Simulation summary

We ran DFT-r2SCAN on the (0001) surface of trigonal NaNb₉C₆Se₆ (space group No. 162) and found that its surface energy is 0.3 J/m2.
We ran DFT-r2SCAN on monoclinic CuSn₂(AsO₄)₃ (space group No. 9) and found that its formation energy is -1.4 eV/atom.
We ran r2SCAN+rVV10 on orthorhombic DySCl (space group No. 59) and found that its bulk modulus is 32 GPa.
When monoclinic B₆AsP₅ (space group No. 5) is calculated with DFT-r2SCAN, the net magnetic moment is 0.0 μB/atom.
We ran DFT-r2SCAN on orthorhombic PdB (space group No. 63) and found that its volume is 10 Å³/atom.
When orthorhombic Y₂NiRhSi₂ (space group No. 26) is calculated with DFT-r2SCAN, the density is 6.24 g/cm³, the energy above competing phases is 33 meV/atom, the cohesive energy is 5.56 eV/atom and the states at Fermi level is 0.55 per eV per atom.
We ran DFT-r2SCAN on hexagonal RbNbTe₂ (space group No. 194) and found that its net magnetic moment is 0.0 μB/atom.
We ran G0W0 with spin-orbit coupling on triclinic In₂Ga₇AlAs₁₀ (space group No. 1) and found that its calculated band gap is 1.3 eV.
When trigonal Mg₃In₂₈CrN₃₂ (space group No. 156) is calculated with DFT-r2SCAN, the bulk modulus is 136 GPa.
We ran DFT-r2SCAN on the (012) surface of CaTaO3 (space group Pnma) and found that its surface energy is 1.3 J/m2.
We ran r2SCAN+rVV10 on triclinic NbIn₃₁Sn₁₅SbTe₁₆ (space group No. 1) and found that its formation energy is -0.2 eV/atom.
When the (001) surface of orthorhombic CdInCl₃ (space group No. 62) is calculated with r2SCAN+rVV10, the ionization energy is 6.0 eV.
When triclinic CoTi₃TaO₁₀ (space group No. 2) is calculated with r2SCAN+U, the formation energy is -2.9 eV/atom.
We ran r2SCAN+D4 on monoclinic Bi₃SbS₆ (space group No. 11) and found that its net magnetic moment is 0.0 μB/atom.
We ran r2SCAN+rVV10 on CaY2O2 (space group I4/mmm) and found that its elongation of the equilibrium shape is 1, its flatness of the equilibrium shape is 1.22, its mean surface energy of the equilibrium shape is 0.80 J/m² and its formation energy of a 5 nm particle is -2.360 eV per atom.
In experiments on MgPt3 (Pm-3m), the formation enthalpy is -178 kJ/mol (powder, 298 K, solution calorimetry in tin). We ran r2SCAN+rVV10 on tetragonal MgPt₃ (space group No. 139) and found that its formation energy is -0.6 eV/atom.